{"compound": "beta-Nb2NiO6", "method": "r2SCAN+U", "largest atom-resolved magnetic moment [μB]": 1.70, "magnetisation μ0M [T]": 0.00, "energy by which FM order is favored over the best competing order [meV per magnetic atom]": -4}
{"compound": "InMn2Te4Tl", "space_group": "Ima2, No. 46", "method": "r2SCAN+rVV10", "largest atom-resolved magnetic moment [μB]": 4.20, "magnetisation μ0M [T]": 0.00, "energy by which FM order is favored over the best competing order [meV per magnetic atom]": -204}
{"compound": "Cu3OTi3", "space_group": "Fd-3m, No. 227", "method": "r2SCAN", "largest atom-resolved magnetic moment [μB]": 0.26, "magnetisation μ0M [T]": 0.19, "modulus of the electron spin polarization P(EF) [%]": 13, "energy by which FM order is favored over the best competing order [meV per magnetic atom]": 12}
{"compound": "CoAu3", "space_group": "P-6m2", "method": "r2SCAN", "largest atom-resolved magnetic moment [μB]": 2.15, "magnetisation μ0M [T]": 0.00, "modulus of the electron spin polarization P(EF) [%]": 0.00, "energy by which FM order is favored over the best competing order [meV per magnetic atom]": -6.9}
{"compound": "MnO4Pd", "space_group": "P2/c, No. 13", "method": "r2SCAN+U", "largest atom-resolved magnetic moment [μB]": 2.52, "magnetisation μ0M [T]": 0.00, "energy by which FM order is favored over the best competing order [meV per magnetic atom]": -15}
{"compound": "FeSb2", "space_group": "Pnnm, No. 58", "method": "r2SCAN", "largest atom-resolved magnetic moment [μB]": 2.13, "magnetisation μ0M [T]": 0.00, "modulus of the electron spin polarization P(EF) [%]": 0.00, "energy by which FM order is favored over the best competing order [meV per magnetic atom]": -24}
{"compound": "CuMn4NaTe6", "space_group": "Cm, No. 8", "method": "r2SCAN", "largest atom-resolved magnetic moment [μB]": 4.37, "magnetisation μ0M [T]": 0.56, "modulus of the electron spin polarization P(EF) [%]": 100, "energy by which FM order is favored over the best competing order [meV per magnetic atom]": 21}
{"compound": "C2NO2Y6", "space_group": "P-3m1, No. 164", "method": "r2SCAN", "largest atom-resolved magnetic moment [μB]": 0.03, "magnetisation μ0M [T]": 0.02, "modulus of the electron spin polarization P(EF) [%]": 17}
{"compound": "Ni2O3", "space_group": "P21/m, No. 11", "method": "r2SCAN+U", "remark": "the magnetic order is undecided", "largest atom-resolved magnetic moment [μB]": 1.48, "magnetisation μ0M [T]": 0.46, "modulus of the electron spin polarization P(EF) [%]": 100, "energy by which FM order is favored over the best competing order [meV per magnetic atom]": 2}
{"compound": "FePd2Cu", "space_group": "P4/mmm", "method": "r2SCAN", "largest atom-resolved magnetic moment [μB]": 3.51, "magnetisation μ0M [T]": 0.00, "modulus of the electron spin polarization P(EF) [%]": 0.00, "energy by which FM order is favored over the best competing order [meV per magnetic atom]": -56}
{"compound": "Ag3In2Mg4Sc", "space_group": "P4/mmm, No. 123", "method": "r2SCAN", "remark": "the magnetic order is undecided", "largest atom-resolved magnetic moment [μB]": 0.40, "magnetisation μ0M [T]": 0.00, "modulus of the electron spin polarization P(EF) [%]": 0.00, "energy by which FM order is favored over the best competing order [meV per magnetic atom]": -1}
{"compound": "YIr2O6", "space_group": "P-31m", "method": "r2SCAN", "largest atom-resolved magnetic moment [μB]": 0.63, "magnetisation μ0M [T]": 0.00, "energy by which FM order is favored over the best competing order [meV per magnetic atom]": -9}
{"compound": "AgCs2F4", "space_group": "Cmce, No. 64", "method": "r2SCAN", "remark": "the magnetic order is undecided", "largest atom-resolved magnetic moment [μB]": 0.56, "magnetisation μ0M [T]": 0.08, "energy by which FM order is favored over the best competing order [meV per magnetic atom]": 0.0, "expt.": "saturation moment per atom 0.1286 μB (saturation magnetization)"}
{"compound": "Al4Fe17Ga4V7", "space_group": "I4/mmm, No. 139", "method": "r2SCAN", "remark": "the magnetic order is undecided", "largest atom-resolved magnetic moment [μB]": 2.51, "modulus of the electron spin polarization P(EF) [%]": 7, "energy by which FM order is favored over the best competing order [meV per magnetic atom]": -62}
{"compound": "AlH2O4V", "space_group": "C2/m, No. 12", "method": "r2SCAN+rVV10", "largest atom-resolved magnetic moment [μB]": 1.52, "magnetisation μ0M [T]": 0.00, "energy by which FM order is favored over the best competing order [meV per magnetic atom]": -3}
{"compound": "Cs2GeNiO4", "space_group": "Pca21, No. 29", "method": "r2SCAN+U", "remark": "the magnetic order is undecided", "largest atom-resolved magnetic moment [μB]": 1.67, "magnetisation μ0M [T]": 0.00, "energy by which FM order is favored over the best competing order [meV per magnetic atom]": -1}